First-principles data

formula  space group  case  functional  remark  result  lab value
tetragonal MgCoMn₂B  P4/mmm  -  HSE06 hybrid DFT  -  energy of formation 0.0 eV/atom  -
VPd2Au  R-3m  -  DFT (PBEsol)  -  energy of formation -0.2 eV/atom  -
monoclinic C₃₀H₁₈  P2₁/c  -  r2SCAN+D3(BJ)  doubtful  mean electron mass 2.38 m_e  -
rhombohedral barium hexafluororhodate(IV)  R3̄m  -  TM  doubtful: it includes the strain energy of another functional's geometry  energy of formation -2.6 eV/atom  -
orthorhombic BaCaZr₂O₆  Amm2  -  mBJ  -  mean electron mass 0.87 m_e  -
LiCuAg2Cl4  Pmm2  -  r2SCAN meta-GGA  -  energy relative to the I-42m order -0.018 meV/atom  -
LiAl2TaO6  R-3  -  BEEF-vdW  -  hole mass (harmonic mean over directions) 2.014 m_e  -
tetragonal Co₂FePd  P4/nmm  -  PET-OMat-S (machine-learned potential)  without LO-TO splitting  top optical phonon 264 cm-1  -
Hf2S3Te  P3m1  -  HSE06+D3(BJ)  -  calculated band gap 0.0 eV  -
tetragonal NiCo₂Ge₂  P4/mbm  at p = 20 GPa  r2SCAN meta-GGA  -  change in volume -8.031 %  -
rhombohedral RuCu₃Al₃  R3m  +1% uniaxial strain parallel to [112̄0]  AM05  -  density of states within about 0.2 eV of the Fermi level 0.546 states/eV per atom  -
Ga2TeSe  P63mc  -1.6% biaxial strain in the (0001) plane  TASK  -  calculated smallest direct gap 1.973 eV  GaTe0.5Se0.5 (alloy, monoclinic, C2/m): band gap 1.8 eV (nanostructure, photoluminescence)
tetragonal Tl₂SCl₄Br₂  I4/mmm  -  DFT (PBEsol)  doubtful  hole mass (harmonic mean over directions) 1.155 m_e  -
cubic CaLaAuCd  F4̄3m  fixed CaLaAuZn cell  r2SCAN meta-GGA  -  elastic constant C44 28.32 GPa; Poisson's ratio (Hill average) 0.354; longitudinal speed of sound in a polycrystal 3.571 km/s; transverse speed of sound in a polycrystal 1.698 km/s; elastic Debye temperature 193.8 K  -
cubic NaYCo₄O₈  F4̄3m  ε_biax = -3% in the (001) plane, all other strains zero  r2SCAN meta-GGA  -  mean in-plane stress, positive in tension -12.84 GPa  -
rhombohedral V₂Mn₃CoSn₂  R3m  -  WC  doubtful: the average over energy may be far from the value at the Fermi level itself, and can even change the other way  density of states within about 0.2 eV of the Fermi level 0.431 states/eV per atom  -
hexagonal BaFe₄O₇  P6₃/m  +2.25% uniaxial strain parallel to [11̄00]  PBEsol+DMFT  not the ground state  largest lasting moment of a d shell in the paramagnet 4.724 μB; largest instantaneous moment of a d shell 4.749 μB  -
triclinic Ca₂MgTl₄Al₂  P1  -  BEEF-vdW  -  density of states within about 0.4 eV of the Fermi level 0.407 states/eV per atom  -
rhombohedral sulphur  -  at p = 0.5 GPa  PET-OMAD-S+D3(BJ) (machine-learned potential)  -  volume 20 Å³/atom  S (R-3) at ambient pressure: volume 23.56 Å³/atom (183 K, diffraction)
Co2S  Cmcm  -  rev-vdW-DF2  -  volume 14 Å³/atom  -
monoclinic Al₂TeS₄  C2/m  +3% [010]/[100] shear strain  HSE06+D3  -  mean electron mass 0.42 m_e  -
monoclinic BaMg₂  C2/c  -  r2SCAN meta-GGA  -  calculated band gap 0.0 eV  -
orthorhombic Y₂Sc₂InN₅  Imm2  -  r2SCAN meta-GGA  -  onset of strong absorption (10 per μm) 2.141 eV; reflectance at 589 nm 30.49 %; refractive index at 589 nm 3.406; extinction coefficient at 589 nm 0.431; refractive index at 193 nm 2.451; extinction coefficient at 193 nm 1.657  -
tetragonal Ti₆CoPd  I4/mmm  -  EAM (force field)  -  volume 17 Å³/atom  -
tetragonal HfTiRhCu₃  P4mm  -  DFT (PBEsol)  -  reflectance at 589 nm 52.09 %; refractive index at 589 nm 3.918; extinction coefficient at 589 nm 2.919; refractive index at 193 nm 1.252; extinction coefficient at 193 nm 2.362  -
triclinic C₆H₆N₂O₂Te  P1̄  biaxially strained by +1% in the (001) plane  DD-r2SCANH  -  calculated smallest direct gap 4.287 eV  -
orthorhombic YFeGe₂  Cmcm  -  DFT (PBEsol)  -  volume 17 Å³/atom  -
MnCrB8  P2/m  -  DFT (PBEsol)  -  lowest optical phonon at the zone centre (negative if imaginary) 256.6 cm⁻¹  -
monoclinic C₅H₈Cl₈V₂O₅  P2₁/c  -  rVV10  -  lowest optical phonon at the zone centre (negative if imaginary) 24.46 cm⁻¹  -
rhombohedral LuGaB₂O₆  R3̄  biaxially strained by +1.5% in the (0001) plane  HSE06 hybrid DFT  -  calculated smallest direct gap 6.865 eV  -
rhombohedral Li₂CaPbCl₆  R3  -3% uniaxial strain parallel to [0001]  PBE0  -  calculated band gap 5.8 eV  -
monoclinic lanthanum dititanate  P2₁  -  SCAN+rVV10  doubtful: it includes the strain energy of another functional's geometry  energy of formation -3.8 eV/atom  -